DFT results

Ta2MoSi6 [C222] by PET-MAD-S 1.6 (machine-learned potential) → bulk modulus K 180 GPa
(10-10)-oriented ε-TiO surface, 16.0 Å film by DFT (LDA) (remark: doubtful: it includes the strain energy of another functional's geometry) → surface energy per unit area 2.40 J/m²
InGa2P3 [P63mc] by DFT-PBEsol → atomic volume 21.8 Å³ per atom
SnSi5Ge5C [Pm], Al substituting for Si (site 1 of 5), 1 in 10 by DFT-PBE → density of electronic states g(E) within roughly 0.4 eV on either side of the Fermi level 0.111 states/eV per atom
CSi3 [R3m], substitutional As on the Si site (next to 3 C), 1 in 21 by PET-OMAD-S (machine-learned potential) → substitutional energy 1.70 eV
In2SbAs [P-4m2] by DFT (LDA) (remark: doubtful: it includes the strain energy of another functional's geometry) → energy relative to the composition-weighted average of InSb and InAs in their F-43m forms 21.40 meV/atom
Hf2ZrTiO8 [I-42m], substitutional Sc on the Zr site, 1 in 4 by DFT-PBE → substitutional energy 2.56 eV
(010)-oriented Sc4InN5 surface [Immm], 6.8 Å film by DFT-r2SCAN → conduction band minimum below the vacuum level 2.82 eV
B2 CoAl [Pm-3m] by DFT-PBEsol → density of electronic states g(E) within roughly 0.4 eV on either side of the Fermi level 0.498 states/eV per atom
rhombohedral GeSe, two-dimensional structure, 2 layers by DFT-PBE (remark: doubtful) → valence band maximum below the vacuum level 4.45 eV [expt.: GeSe (orthorhombic (GeS-type, Pnma)): ionisation energy 5.47 eV (photoemission)]
NaLiSc2Te4 [P4/mmm] by DFT-PBEsol (remark: doubtful: it includes the strain energy of another functional's geometry) → formation energy per atom -1.02 eV atom⁻¹
ThPt2 [Fd-3m], substitutional Sr on the Th site, 1 in 8 by PET-OMat-S (machine-learned potential) → substitutional energy 0.16 eV
TaNbN [P3m1] by MACE-MPA-0 (machine-learned potential) (remark: without LO-TO splitting) → highest optical phonon frequency at Γ 529 cm-1
CoPt, slab model of the (11-20) surface, about 8 Å thick ({110} on the underlying cubic axes) by DFT-PBE → cell parameter a 4.581 Å, cell length b 4.686 Å, avg. NN distance rNN 2.542 Å, thickness between the outermost atoms 6.738 Å
CsBa2PI2 [P-6m2], substitutional S on the I site, 1 in 8 by DFT-r2SCAN → net μ_spin per cell 1.006 μB, maximum site-projected spin moment 0.246 μB
In2CTe [R3m] by PET-MAD-S 1.6 (machine-learned potential) (remark: without LO-TO splitting) → highest optical phonon frequency at Γ 531 cm-1
H2CoO2 [C2/m] by rVV10 (remark: doubtful) → theoretical largest energy gap near the Fermi level 0.880 eV
Mg2Pr [Fd-3m], neutral antisite Mg on the Pr sublattice, 24-atom cell by DFT-PBE → average displacement of first-nearest-neighbor atoms away from the defect site -0.011 Å, max. displacement of host atoms 0.012 Å
MgAl [P2/m] by DFT-PBEsol → cell parameter a 5.116 Å, cell length b 2.979 Å, unit-cell edge length c 7.687 Å, crystal density 2.209 g/cm3, avg. NN distance rNN 2.897 Å, conventional unit cell angle β 99.22 °
(010)-oriented brookite TiO2 surface [Pbca], 4.6 Å film by optB88-vdW (remark: doubtful: it includes the strain energy of another functional's geometry) → surface energy per unit area 1.04 J/m² [expt.: TiO2 (brookite, Pbca): mean surface energy 1 J/m² (calorimetry)]
β-Si3N4 by PBE+D3 → theoretical largest energy gap near the Fermi level 4.368 eV, theoretical energy of the lowest unoccupied state relative to the highest occupied state 4.368 eV [expt.: Si3N4 (amorphous): band gap 5.0 eV (298 K)]
CuPt-ordered InGaAs2 [R3m] by DFT-PBEsol → cell parameter a 4.155 Å, unit-cell edge length c 20.43 Å, crystal density 5.454 g/cm3, avg. NN distance rNN 2.499 Å, shortest interatomic distance 2.447 Å
Zr2InC MAX phase [P63/mmc] by DFT-PBEsol → atomic volume 17.9 Å³ per atom
scheelite-type CaSeO4, neutral O vacancy, 24-atom cell, from the pure elements by DFT (LDA) (remark: doubtful: it includes the strain energy of another functional's geometry) → E_f 1.20 eV
(001)-oriented TiB surface [Pnma], 9.1 Å film by DFT-PBE → electron work function 3.66 eV
BiSbSeTe2, neutral Se vacancy (next to 1 Bi and 2 Sb) in a sheet, 20-atom cell by DFT-PBE (remark: doubtful) → conduction band minimum below the vacuum level 4.61 eV
Al4AsSb2P [Pm], neutral P vacancy, 32-atom cell, from the pure elements by DFT-PBE → E_f 3.49 eV
In4AlGaAs6 [C222] by DFT-PBE → crystal density 5.053 g/cm3, avg. NN distance rNN 2.590 Å, cell parameter a 6.029 Å, cell length b 18.18 Å, unit-cell edge length c 6.029 Å, average nearest-neighbor distance around Ga (CN = 4) 2.534 Å
gamma-Ge3N4 [Fd-3m], substitutional Ga on the Ge site (4-fold site), 1 in 12 by DFT-r2SCAN → net μ_spin per cell 0.977 μB, maximum site-projected spin moment 0.093 μB
Zr2Se3Te [Cm], two-dimensional structure, 1 layer by DFT-PBE (remark: doubtful) → density of electronic states g(E) within roughly 0.2 eV on either side of the Fermi level 0.136 states/eV per atom
h-MgO [P63/mmc], (10-10) surface, 9.1 Å film by MACE-MPA-0 (machine-learned potential) → surface energy per unit area 1.03 J/m² [expt.: MgO (Fm-3m): mean surface energy 1 J/m² (298 K, in vacuum or inert gas)]
Li4NH [I41/a] by DFT-r2SCAN → cell parameter a 4.832 Å, unit-cell edge length c 9.832 Å, crystal density 1.238 g/cm3, avg. NN distance rNN 1.940 Å, shortest interatomic distance 1.926 Å [expt.: a = 4.877, c = 9.877 Å (293 K, diffraction)]